DFT results

Calculations on InAlO3 (space group Cm) (-0.75% uniaxial strain along [001]) with PBE yield a calculated minimum vertical band gap of 1.707 eV. With PW91, we obtain for CrVO4-type PVO4 (space group Cmcm) (-3.6% uniaxial strain along [100], other dimensions held) (remark: not the ground state) a calculated energy gap of 0.00 eV. With PET-OMat-S (machine-learned potential), we obtain for Co5Ag6Ni (space group P3m1) a bulk modulus B_0 of 124 GPa. With LDA, we obtain for a two-dimensional (2D) nanosheet of SnPtS₄ (-1% biaxial strain in its plane) a calculated minimum vertical band gap of 1.637 eV. Calculations on PbMgSeTe (space group P3m1) (at 3 GPa) with LDA yield a calculated energy gap of 0.50 eV. Calculations on hexagonal Mn₃Cu₃SbP₂ (space group P6̄) with PBE (remark: not the ground state) yield a magnetic moment of 0.94 μ_B/atom. With PBEsol, we obtain for C1b MnPtSb a density of states within about 0.2 eV of the Fermi energy of 0.265 states/eV per atom, a ⟨v_F⟩ of 7.775 10⁵ m/s, a spin polarisation in the vicinity of the Fermi level of 85.41 % and a highest spin magnetic moment among all atomic sites of 3.706 Bohr magnetons. When it is measured, the ordered moment is 4.02 μB (for Mn, XMCD sum rules). With r2SCAN, we obtain for tetragonal TiNbO₄ (space group P4̄m2) (at 3 GPa) a volume per atom of 10.1 Å³ per atom. With PBEsol, we obtain for orthorhombic Li₂Sn₂O₅ (space group Ccc2) a volume per atom of 15.1 Å³ per atom. With rev-vdW-DF2, we obtain for trigonal MoTiTe₄ (space group P3̄m1) a density of states within about 0.2 eV of the Fermi energy of 0.494 states/eV per atom. Calculations on B20 CoGe (space group P2₁3) (at 8 GPa) with PET-MAD-S 1.6 (machine-learned potential) yield a volume per atom of 11.4 Å³ per atom. Calculations on orthorhombic ordered GaP₀.₇₅Sb₀.₂₅ (space group Amm2) (+1.5% uniaxial strain along [100]) with PET-OMAD-S (machine-learned potential) yield a volume per atom of 22.2 Å³ per atom.